MACE-MPA-0 (machine-learned potential) gives rhombohedral Fe$_{3}$Pb$_{2}$ [R-3m, rhombohedral] an elastic stiffness coefficient c$_{44}$ of 35.33 GPa, a Poisson's ratio (Voigt–Reuss–Hill average) of 0.292, an aggregate compressional wave velocity V$_{P}$ of 3.091 km s⁻¹, a v$_{t}$ (polycrystal) of 1.675 km s⁻¹ and a θ$_{D}$^el of 210.7 K.
MACE-MPA-0+D3(BJ) (machine-learned potential) predicts that hexagonal scandium sesquioxide [P6$_{3}$/mmc, hexagonal] (using the Ga$_{2}$O$_{3}$ cell parameters) has an elastic stiffness coefficient c$_{44}$ of 72.53 GPa, a Poisson's ratio (Voigt–Reuss–Hill average) of 0.402, an aggregate compressional wave velocity V$_{P}$ of 9.431 km s⁻¹, a v$_{t}$ (polycrystal) of 3.813 km s⁻¹ and a θ$_{D}$^el of 588.8 K. As measured, Sc2O3 (Ia-3) has a transverse speed of sound of 4.8 km/s (at room temperature, by ultrasonic pulse-echo, on a polycrystal). As measured, unstrained Sc2O3 (Ia-3) has a Poisson's ratio of 0.288 (polycrystal, 99.8% dense, ultrasonic pulse-echo) and a longitudinal speed of sound of 8.803 km/s (polycrystal, 99.8% dense, ultrasonic pulse-echo).
PET-OMAD-S (machine-learned potential) predicts that hexagonal NbPtGa [P-62m, hexagonal] has an elastic stiffness coefficient c$_{44}$ of 91.25 GPa, a Poisson's ratio (Voigt–Reuss–Hill average) of 0.366, an aggregate compressional wave velocity V$_{P}$ of 4.565 km s⁻¹, a v$_{t}$ (polycrystal) of 2.098 km s⁻¹ and a θ$_{D}$^el of 281.5 K.
PET-OMat-S (machine-learned potential) gives hexagonal Hf$_{3}$Rh$_{2}$PdAl$_{3}$ [P-62m, hexagonal] an elastic stiffness coefficient c$_{44}$ of 87.05 GPa, a Poisson's ratio (Voigt–Reuss–Hill average) of 0.333, an aggregate compressional wave velocity V$_{P}$ of 4.608 km s⁻¹, a v$_{t}$ (polycrystal) of 2.307 km s⁻¹ and a θ$_{D}$^el of 298.5 K.
MACE-MPA-0 (machine-learned potential) predicts that rhombohedral Ni$_{2}$CuIn$_{4}$ [R-3m, rhombohedral] has an elastic stiffness coefficient c$_{44}$ of 30.30 GPa, a Poisson's ratio (Voigt–Reuss–Hill average) of 0.345, an aggregate compressional wave velocity V$_{P}$ of 3.616 km s⁻¹, a v$_{t}$ (polycrystal) of 1.758 km s⁻¹ and a θ$_{D}$^el of 218.6 K.
vdW-DF-C09 predicts that cubic YGaO$_{3}$ [Pm-3m, cubic] has an elastic stiffness coefficient c$_{44}$ of 101.7 GPa, a Poisson's ratio (Voigt–Reuss–Hill average) of 0.262, an aggregate compressional wave velocity V$_{P}$ of 7.410 km s⁻¹, a v$_{t}$ (polycrystal) of 4.208 km s⁻¹ and a θ$_{D}$^el of 625.0 K.
SevenNet-l3i5 (machine-learned potential) predicts that hexagonal CuNi$_{4}$In [P-6m2, hexagonal] has an elastic stiffness coefficient c$_{44}$ of 10.68 GPa and a Poisson's ratio (Voigt–Reuss–Hill average) of 0.403.
PET-MAD-S 1.6 (machine-learned potential) gives CsLiZnF6 [P-31c] an elastic stiffness coefficient c$_{44}$ of 12.82 GPa, a Poisson's ratio (Voigt–Reuss–Hill average) of 0.295, an aggregate compressional wave velocity V$_{P}$ of 3.228 km s⁻¹, a v$_{t}$ (polycrystal) of 1.739 km s⁻¹ and a θ$_{D}$^el of 226.8 K.
MACE-MPA-0 (machine-learned potential) predicts that tetragonal MnFe$_{4}$Co$_{2}$Pd [I4/mmm, tetragonal] has an elastic stiffness coefficient c$_{44}$ of 132.7 GPa, a Poisson's ratio (Voigt–Reuss–Hill average) of 0.341, an aggregate compressional wave velocity V$_{P}$ of 5.355 km s⁻¹, a v$_{t}$ (polycrystal) of 2.631 km s⁻¹ and a θ$_{D}$^el of 381.3 K.
PET-OMat-S+D3(BJ) (machine-learned potential) predicts that tetragonal Sr$_{3}$PbS$_{4}$ [P4/mmm, tetragonal] (using the Sr$_{3}$CaS$_{4}$ cell parameters) has an elastic stiffness coefficient c$_{44}$ of 21.25 GPa, a Poisson's ratio (Voigt–Reuss–Hill average) of 0.262, an aggregate compressional wave velocity V$_{P}$ of 4.703 km s⁻¹, a v$_{t}$ (polycrystal) of 2.670 km s⁻¹ and a θ$_{D}$^el of 299.0 K.
PET-MAD-S 1.6 (machine-learned potential) gives TiAg3 [P4/nmm] an elastic stiffness coefficient c$_{44}$ of 56.58 GPa, a Poisson's ratio (Voigt–Reuss–Hill average) of 0.323, an aggregate compressional wave velocity V$_{P}$ of 4.112 km s⁻¹, a v$_{t}$ (polycrystal) of 2.105 km s⁻¹ and a θ$_{D}$^el of 271.6 K.
SevenNet-l3i5 (machine-learned potential) predicts that trigonal Rh$_{5}$Ni [P-3m1, trigonal] has an elastic stiffness coefficient c$_{44}$ of 81.41 GPa, a Poisson's ratio (Voigt–Reuss–Hill average) of 0.337, an aggregate compressional wave velocity V$_{P}$ of 5.738 km s⁻¹, a v$_{t}$ (polycrystal) of 2.847 km s⁻¹ and a θ$_{D}$^el of 396.1 K.
DFT-PBEsol predicts that magnesiocoulsonite (MgV$_{2}$O$_{4}$) (remark: not the ground state) has an elastic stiffness coefficient c$_{44}$ of 70.84 GPa, a largest atomic spin magnetic moment of 1.699 μ_B, a Poisson's ratio (Voigt–Reuss–Hill average) of 0.372, an aggregate compressional wave velocity V$_{P}$ of 7.441 km s⁻¹, a v$_{t}$ (polycrystal) of 3.362 km s⁻¹ and a θ$_{D}$^el of 517.2 K. Measurements on MgV2O4 (Fd-3m) find an ordered moment of 0.47 μB (for V, the component along c, at a low temperature, by neutron diffraction, on a single crystal).
hybrid DFT (HSE06) gives Mo2IrO6 [P-3m1] (remark: not the ground state) an elastic stiffness coefficient c$_{44}$ of 162.7 GPa and a largest atomic spin magnetic moment of 1.428 μ_B.
PET-OMat-S (machine-learned potential) predicts that tetragonal FeCo$_{6}$Sb [P4/mmm, tetragonal] has an elastic stiffness coefficient c$_{44}$ of 101.7 GPa, a Poisson's ratio (Voigt–Reuss–Hill average) of 0.246, an aggregate compressional wave velocity V$_{P}$ of 4.782 km s⁻¹, a v$_{t}$ (polycrystal) of 2.776 km s⁻¹ and a θ$_{D}$^el of 402.1 K.
MACE-MPA-0 (machine-learned potential) predicts that chalcopyrite silver aluminium diselenide has an elastic stiffness coefficient c$_{44}$ of 19.34 GPa, a Poisson's ratio (Voigt–Reuss–Hill average) of 0.360, an aggregate compressional wave velocity V$_{P}$ of 3.864 km s⁻¹, a v$_{t}$ (polycrystal) of 1.805 km s⁻¹ and a θ$_{D}$^el of 205.9 K.
DFT (r2SCAN) predicts that hexagonal CaAl$_{2}$Bi$_{2}$ [P6$_{3}$/mmc, hexagonal] has an elastic stiffness coefficient c$_{44}$ of 25.86 GPa, a Poisson's ratio (Voigt–Reuss–Hill average) of 0.241, an aggregate compressional wave velocity V$_{P}$ of 3.748 km s⁻¹, a v$_{t}$ (polycrystal) of 2.189 km s⁻¹ and a θ$_{D}$^el of 231.5 K.
PET-OMat-S (machine-learned potential) predicts that trigonal ZrMoN$_{2}$ [P3m1, trigonal] has an elastic stiffness coefficient c$_{44}$ of 137.9 GPa, a Poisson's ratio (Voigt–Reuss–Hill average) of 0.402, an aggregate compressional wave velocity V$_{P}$ of 6.471 km s⁻¹, a v$_{t}$ (polycrystal) of 2.615 km s⁻¹ and a θ$_{D}$^el of 395.3 K.
DFT (r2SCAN) gives rhombohedral SrBiFeSnO$_{6}$ [R3, rhombohedral] (remark: not the ground state) an elastic stiffness coefficient c$_{44}$ of 68.99 GPa, a largest atomic spin magnetic moment of 4.061 μ_B, a Poisson's ratio (Voigt–Reuss–Hill average) of 0.296, an aggregate compressional wave velocity V$_{P}$ of 5.638 km s⁻¹, a v$_{t}$ (polycrystal) of 3.032 km s⁻¹ and a θ$_{D}$^el of 429.5 K.
hybrid DFT (HSE06) predicts that tetragonal YbBiO$_{4}$ [I4$_{1}$/amd, tetragonal] (remark: doubtful: the cell is unstable against strain in DFT) has an elastic stiffness coefficient c$_{44}$ of 54.05 GPa, a Poisson's ratio (Voigt–Reuss–Hill average) of 0.394, an aggregate compressional wave velocity V$_{P}$ of 4.516 km s⁻¹, a v$_{t}$ (polycrystal) of 1.891 km s⁻¹ and a θ$_{D}$^el of 259.5 K.
MACE-MPA-0 (machine-learned potential) predicts that tetragonal Gd$_{2}$HfN$_{2}$S$_{2}$ [I4/mmm, tetragonal] has an elastic stiffness coefficient c$_{44}$ of 50.90 GPa, a Poisson's ratio (Voigt–Reuss–Hill average) of 0.266, an aggregate compressional wave velocity V$_{P}$ of 5.383 km s⁻¹, a v$_{t}$ (polycrystal) of 3.041 km s⁻¹ and a θ$_{D}$^el of 390.3 K.
CHGNet 0.3.0 (machine-learned potential) predicts that La2NiTiO6 [R-3] (remark: not the ground state) has an elastic stiffness coefficient c$_{44}$ of 52.15 GPa, a Poisson's ratio (Voigt–Reuss–Hill average) of 0.339, an aggregate compressional wave velocity V$_{P}$ of 5.921 km s⁻¹, a v$_{t}$ (polycrystal) of 2.920 km s⁻¹ and a θ$_{D}$^el of 422.4 K.
PET-OMAD-S (machine-learned potential) predicts that tetragonal Rh$_{5}$Zn$_{4}$Al [P4/mmm, tetragonal] has an elastic stiffness coefficient c$_{44}$ of 114.0 GPa, a Poisson's ratio (Voigt–Reuss–Hill average) of 0.300, an aggregate compressional wave velocity V$_{P}$ of 5.481 km s⁻¹, a v$_{t}$ (polycrystal) of 2.930 km s⁻¹ and a θ$_{D}$^el of 413.3 K.
PET-OMAD-S (machine-learned potential) gives rhombohedral Sc$_{3}$In$_{2}$Al$_{2}$N$_{7}$ [R3m, rhombohedral] an elastic stiffness coefficient c$_{44}$ of 115.5 GPa, a Poisson's ratio (Voigt–Reuss–Hill average) of 0.234, an aggregate compressional wave velocity V$_{P}$ of 8.072 km s⁻¹, a v$_{t}$ (polycrystal) of 4.757 km s⁻¹ and a θ$_{D}$^el of 711.6 K.
DFT-PBEsol gives trigonal CsGeO$_{6}$Br [P312, trigonal] (using the CsGeO$_{6}$I cell parameters) an elastic stiffness coefficient c$_{44}$ of 13.76 GPa, a Poisson's ratio (Voigt–Reuss–Hill average) of 0.248, an aggregate compressional wave velocity V$_{P}$ of 4.377 km s⁻¹, a v$_{t}$ (polycrystal) of 2.533 km s⁻¹ and a θ$_{D}$^el of 327.1 K.
PET-OMat-S (machine-learned potential) gives tetragonal Ti$_{3}$MoAl$_{2}$ [P4/mmm, tetragonal] an elastic stiffness coefficient c$_{44}$ of 71.79 GPa, a Poisson's ratio (Voigt–Reuss–Hill average) of 0.310, an aggregate compressional wave velocity V$_{P}$ of 6.214 km s⁻¹, a v$_{t}$ (polycrystal) of 3.262 km s⁻¹ and a θ$_{D}$^el of 429.1 K.
HISS gives HfAgSi2 [P4/nmm] an elastic stiffness coefficient c$_{44}$ of 87.43 GPa, a Poisson's ratio (Voigt–Reuss–Hill average) of 0.249, an aggregate compressional wave velocity V$_{P}$ of 5.294 km s⁻¹, a v$_{t}$ (polycrystal) of 3.062 km s⁻¹ and a θ$_{D}$^el of 397.1 K.
BEEF-vdW gives trigonal Rb$_{2}$NaFeH$_{6}$ [P-3m1, trigonal] an elastic stiffness coefficient c$_{44}$ of 3.34 GPa and a largest atomic spin magnetic moment of 1.105 μ_B.
MACE-MPA-0 (machine-learned potential) gives CrCo2Ni9 [P4/mmm] an elastic stiffness coefficient c$_{44}$ of 137.5 GPa, a Poisson's ratio (Voigt–Reuss–Hill average) of 0.282, an aggregate compressional wave velocity V$_{P}$ of 6.398 km s⁻¹, a v$_{t}$ (polycrystal) of 3.528 km s⁻¹ and a θ$_{D}$^el of 525.2 K.
PET-OMat-S (machine-learned potential) gives RuNi5Cu2 [P-6m2] an elastic stiffness coefficient c$_{44}$ of 56.77 GPa, a Poisson's ratio (Voigt–Reuss–Hill average) of 0.336, an aggregate compressional wave velocity V$_{P}$ of 5.561 km s⁻¹, a v$_{t}$ (polycrystal) of 2.761 km s⁻¹ and a θ$_{D}$^el of 407.8 K.
SevenNet-l3i5 (machine-learned potential) predicts that tetragonal SbB$_{4}$N$_{5}$ [I-4, tetragonal] (using the AlB$_{4}$N$_{5}$ cell parameters) has an elastic stiffness coefficient c$_{44}$ of 210.4 GPa, a Poisson's ratio (Voigt–Reuss–Hill average) of 0.335, an aggregate compressional wave velocity V$_{P}$ of 10.62 km s⁻¹, a v$_{t}$ (polycrystal) of 5.289 km s⁻¹ and a θ$_{D}$^el of 933.1 K.
SevenNet-0 (machine-learned potential) predicts that tetragonal FeAg$_{8}$ [I4/mmm, tetragonal] has an elastic stiffness coefficient c$_{44}$ of 21.37 GPa, a Poisson's ratio (Voigt–Reuss–Hill average) of 0.423, an aggregate compressional wave velocity V$_{P}$ of 3.456 km s⁻¹, a v$_{t}$ (polycrystal) of 1.263 km s⁻¹ and a θ$_{D}$^el of 164.0 K.